Simulation summary

1. monoclinic LiH$_{3}$O$_{2}$ in C2/m, (001) in-plane biaxial strain of +1.5%, no out-of-plane cell relaxation: r²SCAN+D4 calculated band gap 5.48 eV
2. cubic LaAu$_{7}$O$_{12}$ in Im$\bar{3}$: HSE06 calculated band gap 0.00 eV
3. tetragonal Ru$_{5}$Mo$_{3}$ in P4/mmm: r²SCAN calculated band gap 0.00 eV
4. Mg2ZnHgTe4 in Aem2: AK13 calculated band gap 2.22 eV
5. tetragonal Mg$_{2}$SnSiAs$_{4}$ in I$\bar{4}$, (100) biaxial strain, ε = -2%: DD-RSH-CAM calculated band gap 1.86 eV
6. cubic CuGaS$_{2}$ (copper gallium sulfide) in F$\bar{4}$3m: HSE06 calculated band gap 0.00 eV [experiment: CuGaS2 (I-42d): band gap 2.5 eV (10 K, free-exciton photoluminescence)]
7. monoclinic Mn$_{3}$IrRhSe$_{8}$ in Cm, under 2 GPa pressure: HSE12s (remark: not the ground state) calculated band gap 0.00 eV
8. tetragonal MgCdSc$_{3}$Ag in I4/mmm, (110) biaxial strain, ε = -1%: r²SCAN calculated band gap 0.00 eV
9. perovskite KZnF3 in Pm-3m, +2.4% biaxial strain in the (110) plane: WC calculated band gap 3.55 eV
10. rhombohedral NiAg$_{2}$Mn$_{2}$O$_{6}$ in R3: r²SCAN+rVV10 calculated band gap 1.53 eV
11. triclinic BaSc$_{2}$Te$_{4}$O$_{12}$ in P$\bar{1}$, uniaxial [100] strain of -2.4%: mBEEF calculated band gap 3.95 eV
12. tetragonal K$_{3}$Na$_{2}$AuO$_{2}$Te in P$\bar{4}$m2, (001) biaxial strain, ε = -1%: RS-DDH+SOC calculated band gap 3.45 eV
13. cubic BaAlBr$_{6}$ in Fm$\bar{3}$m: r²SCAN-L calculated band gap 0.00 eV
14. rhombohedral YGa$_{6}$As$_{7}$ in R3m: r²SCAN calculated band gap 0.74 eV
15. hexagonal Sr$_{2}$FeCuP$_{2}$ in P$\bar{6}$m2: WC (remark: not the ground state) calculated band gap 0.00 eV
16. beta-Y2Si2O7 in C2/m: HSE06 calculated band gap 6.61 eV